1. rock-salt zirconium(IV) carbide in Fm-3m, cubic: WC density of states at the Fermi level 0.155 states/eV per atom, mean Fermi velocity 5.349 10⁵ m/s
2. VMn in Pm-3m: r²SCAN density of states at the Fermi level 0.225 states/eV per atom, mean Fermi velocity 6.391 10⁵ m/s
3. cubic monostrontium ruthenate in Pm-3m, cubic: GGA-PBEsol density of states at the Fermi level 0.569 states/eV per atom, spin polarisation near the Fermi level 6.88 %, largest spin moment on one atom 0.753 μB; vs lab value: SrRuO3 (Pnma): ordered moment 1.4 μB (for Ru, neutron powder diffraction)
4. Ti4Al2CN in P-3m1, trigonal, pressurized to 2.5 GPa: AM05 density of states at the Fermi level 0.489 states/eV per atom
5. VO2 (vanadium(IV) oxide) in P3_121, trigonal: GGA-PBE density of states at the Fermi level 0.359 states/eV per atom, spin polarisation near the Fermi level 96.86 %
6. WMoN2 in Pmm2, +4.5% biaxial strain in the (010) plane: GGA-PBEsol density of states at the Fermi level 0.572 states/eV per atom, mean Fermi velocity 4.827 10⁵ m/s
7. In2SbBi in P4mm, tetragonal, pressurized to 3 GPa: optB86b-vdW (remark: doubtful) density of states at the Fermi level 0.326 states/eV per atom, mean Fermi velocity 6.998 10⁵ m/s
8. PbSiGe2 in P3m1, trigonal, in the SnSiGe2 lattice: GGA-PBE density of states at the Fermi level 0.216 states/eV per atom, mean Fermi velocity 3.902 10⁵ m/s
9. Hf3Ti3PtAl2 in Amm2, orthorhombic: LDA density of states at the Fermi level 0.991 states/eV per atom
10. CoNiSi in F-43m, cubic, in the PtNiSi lattice: vdW-DF-cx density of states at the Fermi level 2.160 states/eV per atom, mean Fermi velocity 1.385 10⁵ m/s, spin polarisation near the Fermi level -74.56 %, largest spin moment on one atom 1.414 μB
11. W2Mo3N5 in P-6m2, hexagonal: r2SCAN+rVV10 (remark: doubtful) density of states at the Fermi level 0.590 states/eV per atom
12. Li2PdIn in F-43m, cubic, uniaxially strained by +2% along [111], zero transverse strain: RPBE density of states at the Fermi level 0.399 states/eV per atom, mean Fermi velocity 8.492 10⁵ m/s, energy relative to the unstrained cell 2.402 meV/atom, uniaxial stress, positive in tension 1.909 GPa